DFT results

CdTaN2 in I41/amd by HSE06 → V/N 12 Å³ per atom
In5GaAs2P2Sb2 in C2 by WC (remark: doubtful: it includes the strain energy of another functional's geometry) → formation energy referenced to the C222 phases of In₅GaP₄Sb₂ and In₅GaAs₄Sb₂ 0.063 meV/atom
SrNi₄O₈ in R3̄m by r2SCAN → unit-cell parameter a 5.663 Å, unit-cell parameter c 17.86 Å, crystal density 4.524 g/cc, average nearest-neighbor distance ⟨d_NN⟩ 1.932 Å
Al2Si2TeS in P2/m by LDA → m_e* 0.35 m₀
TiTaNi₂Al₄ in Pmm2, ε_[001] = -1%, uniaxial by PBEsol → D(E) averaged from about 0.2 eV below to about 0.2 eV above E_F 0.736 states/eV per atom, elastic strain energy 0.900 meV/atom, uniaxial tensile stress (negative in compression) -1.840 GPa
Mg₃Zn₂S₃Se₂ in R3m by AM05+U → calculated energy gap 2.3 eV
Li₂Be₂PAs in P4mm by HSE06 (remark: without LO-TO splitting) → maximum zone-center phonon frequency (no LO-TO splitting) 612 cm^-1
CsKPdCl₄ in Pmmm, (001) biaxial strain, ε = -1.5% by PET-MAD-S 1.6 (machine-learned potential) → V/N 32 Å³ per atom
Ba₅Te₃SSe in Cm, under +5.4% shear between [001] and [010] by r2SCAN (remark: without LO-TO splitting) → maximum zone-center phonon frequency (no LO-TO splitting) 183 cm^-1
Nb3Se2Te4 in P3m1, at 2 GPa by r2SCAN+rVV10 → D(E) averaged from about 0.2 eV below to about 0.2 eV above E_F 0.965 states/eV per atom
aluminum tetraoxycarbide in Cmc2₁ by LDA → relative permittivity ε_r (electronic contribution, averaged over directions) 3.349, long-wavelength index of refraction (isotropic average) 1.830 [expt.: Al4CO4 (orthorhombic): refractive index = 2.01 (at 589 nm, greatest principal value)]
ilmenite cadmium metastannate in R3̄ by r2SCAN → unit-cell parameter a 5.490 Å, unit-cell parameter c 15.06 Å, crystal density 7.071 g/cc, average nearest-neighbor distance ⟨d_NN⟩ 2.092 Å, average distance d_avg from Cd to the 6 nearest atoms 2.353 Å [expt.: a = 5.453, c = 14.96 Å; CdSnO3 (perovskite type, Pnma): density = 7.615 g/cm³ (X-ray cell volume)]